Calculated properties

We ran r2SCAN on BaZn2B2O6 (#2) and found that its calculated widest gap near the Fermi level is 3.727 eV and its calculated gap between filled and empty levels is 3.727 eV.
We ran HSE06 on a neutral Se-on-Sn antisite defect (Se_Sn) (next to 4 S and 2 Se) in VSn3S6Se2 (#8) (24-atom cell) and found that its calculated widest gap near the Fermi level is 1.118 eV, its calculated gap between filled and empty levels is 1.118 eV, its net spin moment of the cell is 2 μB and its largest spin moment on one atom is 1.778 μB.
When Tl incorporated on the K sublattice (TlK) in K2LiCrF6 (#225) (1 in 8) is calculated with HSE06, the calculated widest gap near the Fermi level is 5.255 eV, the calculated gap between filled and empty levels is 5.255 eV, the net spin moment of the cell is 12 μB and the largest spin moment on one atom is 2.855 μB.
We ran HSE06 on a neutral Ga-on-In antisite defect (GaIn) in ordered In0.25Ga0.75Sb (#156) (32-atom cell) and found that its calculated widest gap near the Fermi level is 0.322 eV and its calculated gap between filled and empty levels is 0.322 eV. In experiments on undoped In0.25Ga0.75Sb (alloy, F-43m), the band gap is 0.5 eV (polycrystal, 300 K, electrical and optical).
We ran OFR2 on neutral O in an interstitial position (O_i) in Ga5AlN6 (#25) (48-atom cell) and found that its calculated widest gap near the Fermi level is 1.843 eV and its calculated gap between filled and empty levels is 1.843 eV.
We ran HSE06 on Zr incorporated on the Cu sublattice (ZrCu) in stannite-type Cu2HgSnSe4 (10% Zr) (remark: doubtful) and found that its calculated widest gap near the Fermi level is 0.321 eV and its calculated gap between filled and empty levels is 0.000 eV. In experiments on undoped Cu2HgSnSe4 (stannite, I-42m), the band gap is 0.17 eV (300 K, direct).
When a neutral O self-interstitial (O_i) in ordered Mg0.5Cd0.5In2O4 (#12) (28-atom cell) is calculated with HSE06, the calculated widest gap near the Fermi level is 2.207 eV and the calculated gap between filled and empty levels is 2.207 eV.
We ran r2SCAN on Se incorporated on the O sublattice (SeO) in α-Ga2O3 (1 in 24) and found that its calculated widest gap near the Fermi level is 2.364 eV and its calculated gap between filled and empty levels is 2.364 eV. Measurements on undoped Ga2O3 (α, corundum, R-3c) find a band gap of 5.1 eV.
We ran HSE06 on Al incorporated on the O sublattice (AlO) in LiLa2FeO6 (#148) (1 in 24) (remark: not the ground state) and found that its calculated widest gap near the Fermi level is 2.009 eV, its calculated gap between filled and empty levels is 2.009 eV, its net spin moment of the cell is 17 μB and its largest spin moment on one atom is 4.067 μB.
We ran r2SCANh on Sn incorporated on the Fe sublattice (SnFe) in ε-FeSi (3.12% Sn) (remark: doubtful: the k-mesh, or the interpolation on it, may be too coarse) and found that its calculated widest gap near the Fermi level is 0.687 eV, its calculated gap between filled and empty levels is 0.687 eV, its net spin moment of the cell is 6 μB and its largest spin moment on one atom is 1.630 μB. In experiments on undoped FeSi (cubic B20, P213), the band gap is 0.07 eV (single crystal, infrared reflectivity).
When Sr incorporated on the Ca sublattice (SrCa) in LiCaCl3 (#161) (1 in 6) is calculated with TM, the calculated widest gap near the Fermi level is 5.769 eV and the calculated gap between filled and empty levels is 5.769 eV.
We ran HSE06 on Ti6O11Cl (#8) (close pair) (remark: doubtful: the moment doesn't fit the electron count, so bands are partly filled on this k-mesh) and found that its calculated widest gap near the Fermi level is 1.896 eV, its calculated gap between filled and empty levels is 0.000 eV, its net spin moment of the cell is 1.25 μB and its largest spin moment on one atom is 0.303 μB.
When Mn incorporated on the Ag sublattice (MnAg) (2-fold site) in AgSbS2 (#2) (1 in 8) is calculated with HSE06, the calculated widest gap near the Fermi level is 1.196 eV, the calculated gap between filled and empty levels is 1.196 eV, the net spin moment of the cell is 4 μB and the largest spin moment on one atom is 4.410 μB. Experimentally, undoped AgSbS2 (phase not stated) has a band gap of 1.73 eV.
When chalcopyrite-type CuPN2 is calculated with PBE0, the calculated widest gap near the Fermi level is 4.086 eV and the calculated gap between filled and empty levels is 4.086 eV.
We ran r2SCAN0 on Rb2OsO2F4 (#12) (remark: doubtful) and found that its calculated widest gap near the Fermi level is 4.244 eV.
When Ca4IrO6 (#167) is calculated with TASK, the calculated widest gap near the Fermi level is 2.914 eV and the calculated gap between filled and empty levels is 0.000 eV.
When SrBeSbH (#156) is calculated with DSH, the calculated widest gap near the Fermi level is 2.088 eV and the calculated gap between filled and empty levels is 2.088 eV.
We ran TM on In incorporated on the Ni sublattice (InNi) in Rb2CdNiF6 (#225) (1 in 4) (remark: not the ground state; doubtful: the moment doesn't fit the electron count, so bands are partly filled on this k-mesh) and found that its calculated widest gap near the Fermi level is 1.634 eV and its calculated gap between filled and empty levels is 0.000 eV.
When a neutral Ba monovacancy (VBa) (site 2 of 2) in BaPdTe (#187) (36-atom cell) is calculated with HSE06, the calculated widest gap near the Fermi level is 0.552 eV and the calculated gap between filled and empty levels is 0.000 eV.
We ran LDA on In incorporated on the Ge sublattice (InGe) (site 4 of 6) in Ge5Si (#5) (1 in 40) and found that its calculated widest gap near the Fermi level is 0.319 eV and its calculated gap between filled and empty levels is 0.000 eV.
We ran HSE06 on a neutral Cl self-interstitial (Cl_i) in KTcCl3 (#9) (40-atom cell) (remark: doubtful) and found that its calculated widest gap near the Fermi level is 1.256 eV.
When Ce substituting for La in orthorhombic LaYO3 (Pnma) (1 in 8) is calculated with HSE06 (remark: doubtful), the calculated widest gap near the Fermi level is 4.053 eV.
When Br incorporated on the Cl sublattice (BrCl) in TlCdF2Cl (#99) (25% Br) is calculated with evGW0@r2SCAN, the calculated widest gap near the Fermi level is 4.711 eV and the calculated gap between filled and empty levels is 4.711 eV.
When Mo substituting for Si in stannite Cu2HgSiTe4 (I-42m) (1 in 5) is calculated with r2SCAN, the calculated widest gap near the Fermi level is 0.429 eV and the calculated gap between filled and empty levels is 0.429 eV.